Simulation summary

Formula	Symmetry	System	Method	Remark	Result	measured
MgPbS<sub>2</sub>	Cm	-	vdW-DF-cx	doubtful	volume 23 A^3/atom	-
AlCu<sub>6</sub>Sn	Pmm2	+3% uniaxial strain along [001]	GGA-PBEsol	-	longest center-to-vertex distance in the Sn coordination polyhedron 2.747 angstrom; mean transverse normal strain -0.943 %	-
Mo<sub>3</sub>Se<sub>8</sub>W	P-6m2	-	GFN1-xTB (tight binding)	doubtful: it relaxed to a cell whose proportions differ from the given one's by over 8%	m<sub>e</sub>* 0.99 m₀	-
LuAgSe2	P212121	-	r²SCAN	-	hole conductivity effective mass (directional harmonic mean) 0.583 m₀	-
NbTa	R-3m	-	PET-OMAD-S (machine-learned potential)	-	second-order elastic constant C<sub>11</sub> 126.8 GPa; second-order elastic constant C<sub>12</sub> 213.4 GPa; second-order elastic constant C<sub>13</sub> 156.4 GPa; second-order elastic constant C<sub>33</sub> 185.7 GPa; second-order elastic constant C<sub>44</sub> -66.45 GPa	-
AlGaO<sub>3</sub>	Pnma	-	r²SCAN	-	calculated lowest direct bandgap 3.558 eV	AlGaO3 (alloy, R-3c): band gap 6.45 eV (film, XPS energy-loss onset)
FePd	Pm-3m	-	r²SCAN	not the ground state; without LO-TO splitting	highest Γ-point phonon frequency 182 cm-1	-
SnGeSi2O8	P2/m	-	SevenNet-0 (machine-learned potential)	-	volume 10 A^3/atom	-